DFT results

Crystal, Symmetry, System, Method, Remark, Result, observed
KInI3, R3, -, HSE06, -, unit-cell edge length a 8.537 Å; c lattice constant 21.78 Å; crystallographic density D_x 3.875 g/cm3; mean NN distance 3.109 Å; I–neighbour distance averaged over the 4 closest atoms 3.400 Å, -
Ir4Rh, C2/m, "point defect Pt_{Rh}, 1 out of 6", r2SCAN, -, unit-cell edge length a 8.586 Å; unit cell dimension b 3.838 Å; c lattice constant 6.070 Å; mean dopant-site bond length (CN = 12) 2.734 Å; relative variation of the volume per atom 0.376 %, -
K2NaSbO4, I-4, -, PBEsol, -, unit-cell edge length a 6.105 Å; c lattice constant 7.854 Å; crystallographic density D_x 3.255 g/cm3; mean NN distance 2.156 Å; shortest interatomic distance 1.896 Å, -
Hf4SSe7, Pm, "Zr substituting for Hf (site 3 of 4), 1 in 8", r²SCAN+D3(BJ), -, unit-cell edge length a 6.486 Å; unit cell dimension b 3.746 Å; c lattice constant 12.33 Å; mean dopant-site bond length (CN = 6) 2.651 Å; relative variation of the volume per atom 0.146 %, -
chalcopyrite ZnSnAs2, -, "point defect Mn_{Zn}, 1 out of 8", r2SCAN, -, unit-cell edge length a 5.884 Å; c lattice constant 11.76 Å; mean dopant-site bond length (CN = 4) 2.519 Å; relative variation of the volume per atom 0.622 %, -
InGa4P4As, R3m, -, HSE06, -, unit-cell edge length a 3.955 Å; c lattice constant 48.58 Å; crystallographic density D_x 4.487 g/cm3; mean NN distance 2.392 Å; shortest interatomic distance 2.358 Å, -
rock-salt GaN, -, "point defect Mo_{Ga}, 1 out of 27", r2SCAN, -, unit-cell edge length a 4.230 Å; mean dopant-site bond length (CN = 6) 2.179 Å; relative variation of the volume per atom 0.949 %, -
YB4, P4/mbm, "point defect P_{B} (site 1 of 3), 1 out of 32", r2SCAN, -, unit-cell edge length a 7.136 Å; c lattice constant 4.079 Å; mean dopant-site bond length (CN = 5) 1.893 Å; relative variation of the volume per atom 2.490 %, -
InGa2Al5N8, P3m1, -, r2SCAN, -, unit-cell edge length a 3.173 Å; c lattice constant 20.65 Å, -
MgY4AuZn2, R-3m, "point defect Mn_{Mg}, 1 out of 4", r2SCAN, -, unit-cell edge length a 5.109 Å; c lattice constant 25.11 Å; mean dopant-site bond length (CN = 14) 3.309 Å; relative variation of the volume per atom -0.690 %, -
Hg3Se2Cl2, I2_13, -, PBEsol, -, unit-cell edge length a 9.091 Å, a = 9.06 Å
Ca2Sb2O7, Imma, -, HSE06, -, unit-cell edge length a 7.302 Å; unit cell dimension b 10.22 Å; c lattice constant 7.477 Å, "a = 7.304, b = 10.225, c = 7.461 Å (298 K, powder X-ray diffraction, on the paper's own axes)"
Mg2ScVO6, R3, -, r2SCAN, -, unit-cell edge length a 5.127 Å; c lattice constant 13.67 Å, -
DyCuAs2, P4/nmm, -, PBEsol, -, unit-cell edge length a 3.862 Å; c lattice constant 9.684 Å; crystallographic density D_x 8.644 g/cm3; mean NN distance 2.645 Å; shortest interatomic distance 2.470 Å, a = 3.884 Å (powder X-ray diffraction)
Mg2CdZnO4, Cm, -, r2SCAN, -, unit-cell edge length a 12.10 Å; unit cell dimension b 3.329 Å; c lattice constant 5.798 Å, -
LaRh2P2, Cmme, "point defect Y_{La}, 1 out of 6", r2SCAN, -, unit-cell edge length a 5.919 Å; unit cell dimension b 5.922 Å; c lattice constant 9.577 Å; mean dopant-site bond length (CN = 17) 3.173 Å; relative variation of the volume per atom -1.027 %, -
MgZnSSe, Pm, "point defect I_{Se} (site 4 of 4), 1 out of 8", r2SCAN, -, unit-cell edge length a 7.011 Å; unit cell dimension b 4.015 Å; c lattice constant 13.18 Å; mean dopant-site bond length (CN = 4) 2.986 Å; relative variation of the volume per atom 2.104 %, -
NaYTl2Cl6, R-3, -, HSE06, -, unit-cell edge length a 7.599 Å; c lattice constant 18.16 Å, -
Ca2PdZn7, C222, "point defect Y_{Ca}, 1 out of 6", r2SCAN, -, unit-cell edge length a 5.785 Å; unit cell dimension b 5.816 Å; c lattice constant 10.86 Å; mean dopant-site bond length (CN = 16) 3.260 Å; relative variation of the volume per atom -0.695 %, -
Sn3Ge5Si4, Cm, "point defect Sb_{Sn} (next to 3 Ge and 1 Sn), 1 out of 9", r2SCAN, -, unit-cell edge length a 15.28 Å; unit cell dimension b 4.106 Å; c lattice constant 9.811 Å; mean dopant-site bond length (CN = 4) 2.682 Å; relative variation of the volume per atom 0.273 %, -
Sr2NiH5, I4mm, -, r2SCAN, -, unit-cell edge length a 5.234 Å; c lattice constant 7.507 Å, -
CdHg5S2Te4, P3m1, "point defect Sb_{Te} (site 3 of 4), 1 out of 12", r2SCAN, -, unit-cell edge length a 4.481 Å; c lattice constant 22.15 Å; mean dopant-site bond length (CN = 4) 2.726 Å; relative variation of the volume per atom -0.437 %, -
hexagonal TiB2, -, "point defect Pb_{Ti}, x_Pb = 25%", r2SCAN, -, unit-cell edge length a 3.050 Å; c lattice constant 3.590 Å; mean dopant-site bond length (CN = 12) 2.549 Å; relative variation of the volume per atom 13.33 %, -
Heusler-type Mn3Si, -, "point defect Cd_{Mn} (next to 4 Mn and 4 Si), 1 out of 24", PBEsol, doubtful, unit-cell edge length a 5.610 Å; mean dopant-site bond length (CN = 8) 2.552 Å; relative variation of the volume per atom 2.501 %, -
PbCd3S4, Pm, "point defect Br_{S} (next to 3 Cd), 1 out of 16", r2SCAN, -, unit-cell edge length a 7.004 Å; unit cell dimension b 4.234 Å; c lattice constant 7.460 Å; mean dopant-site bond length (CN = 3) 2.805 Å; relative variation of the volume per atom 1.310 %, -
Zr2Ta2MoC5, Imm2, -, r2SCAN, -, unit-cell edge length a 3.202 Å; unit cell dimension b 4.534 Å; c lattice constant 16.03 Å; crystallographic density D_x 9.995 g/cm3; mean NN distance 2.237 Å; shortest interatomic distance 2.197 Å, -
MgY2O4, Imma, "point defect Zr_{Y} (6-fold site), 1 out of 8", PBEsol, -, unit-cell edge length a 6.498 Å; unit cell dimension b 6.572 Å; c lattice constant 8.952 Å; mean dopant-site bond length (CN = 6) 2.133 Å; relative variation of the volume per atom -1.213 %, -
3R β-CuCNS, -, "point defect Hf_{Cu}, 1 out of 8", HSE06, -, unit-cell edge length a 3.889 Å; c lattice constant 16.68 Å; mean nearest-neighbor distance d_NN of the dopant site 2.055 Å; relative variation of the volume per atom 1.624 %, -
ordered CaTe0.75Se0.25, Pm-3m, -, HSE06, -, unit-cell edge length a 6.282 Å, -
L12 Ni3Fe, Pm-3m, "point defect Zr_{Fe}, 1 out of 8", r2SCAN, -, unit-cell edge length a 3.543 Å; mean dopant-site bond length (CN = 12) 2.584 Å; relative variation of the volume per atom 2.576 %, -
Co2Pt3Ni4, C2/m, "point defect Ag_{Pt} (next to 3 Co, 7 Ni and 2 Pt), 1 out of 12", r2SCAN, -, unit-cell edge length a 11.04 Å; unit cell dimension b 3.595 Å; c lattice constant 5.909 Å; mean dopant-site bond length (CN = 12) 2.639 Å; relative variation of the volume per atom 0.321 %, -
Cu2CrS4, I-42m, -, r²SCAN+rVV10, -, unit-cell edge length a 5.217 Å; c lattice constant 9.946 Å; crystallographic density D_x 3.771 g/cm3; mean NN distance 2.161 Å; mean spacing of neighbouring layers 4.973 Å, -